Q: What does r2SCAN+rVV10 give for Sc2MoO6 (space group P321)?
A: The heat of formation is -3.12 eV per atom.

Q: What does r²SCAN give for Y4AlN3 (space group P63/mmc, hexagonal)?
A: The degree of elongation of the equilibrium particle shape is 1.09, the flatness of the crystal's equilibrium form is 1, the average surface energy of the equilibrium crystal shape is 1.475 J m-2, the 5 nm particle formation energy is -1.311 eV per atom and the sphericity (Wulff construction) is 0.95.

Task: estimate the HSE result for orthorhombic potassium thiocyanate.
Answer: volume 21.9 A^3/atom
In the lab, it shows a volume of 20.93 Å³/atom (diffraction).

Q: What does r²SCAN give for a neutral vacancy on the O sublattice in Ca3(BO3)P (space group P63/mmc, hexagonal) (O-rich)?
A: The energy of formation is 6.47 eV.

Task: estimate the r²SCAN result for Cu2HfSn (11-20) (space group P63/mmc, hexagonal).
Answer: r²SCAN adsorption energy E_ads of molecularly adsorbed H2O -1.30 eV

Q: What does PBE0 give for Sr24Ca7PbO32 (space group R3m)?
A: The volumetric mass density is 4.89 g/cm³ and the formation energy ΔE_cp relative to the most competing phases is 33 meV per atom.

Task: estimate the r²SCAN result for CsCl-type LuCd (space group Pm-3m, cubic).
Answer: volumetric mass density 9.82 g/cm³, formation energy ΔE_cp relative to the most competing phases -105 meV per atom, cohesive energy (E_coh) 3.02 eV per atom and density of states at the Fermi level 0.60 per eV per atom

Task: estimate the r2SCAN+rVV10 result for Ag2BiCuSe4 (101) (space group I-42m, tetragonal).
Answer: γ_surf 0.39 J m-2

Task: estimate the r²SCAN result for Ta5As4 (space group I4/m, tetragonal).
Answer: degree of elongation of the equilibrium particle shape 1.6, flatness of the crystal's equilibrium form 1, fractional area of the dominant set of symmetry-equivalent faces on the Wulff polyhedron 63 %, average surface energy of the equilibrium crystal shape 1.273 J m-2, 5 nm particle formation energy -0.392 eV per atom and sphericity (Wulff construction) 0.86

Task: estimate the RPBE result for WRu3 (0001) (space group P-6m2, hexagonal) (remark: on the second side of (0001), next to Ru).
Answer: RPBE activation energy for N2* dissociation 1.80 eV, RPBE energy barrier for dissociative chemisorption of N2(g) 1.48 eV, RPBE dissociative adsorption energy of N2 (adjacent fragments) 0.57 eV and N2 dissociation TS energy (RPBE) 1.481 eV

Q: What does r²SCAN give for Ca5Pt2 (space group C2/c, monoclinic)?
A: The volumetric mass density is 4.82 g/cm³, the formation energy ΔE_cp relative to the most competing phases is -5 meV per atom, the cohesive energy (E_coh) is 3.85 eV per atom and the density of states at the Fermi level is 0.53 per eV per atom.

Task: estimate the BEEF-vdW, on RPBE's structures result for the (111) surface of Ta4Ni2C (space group Fd-3m).
Answer: E_ads(H) from BEEF-vdW -0.88 eV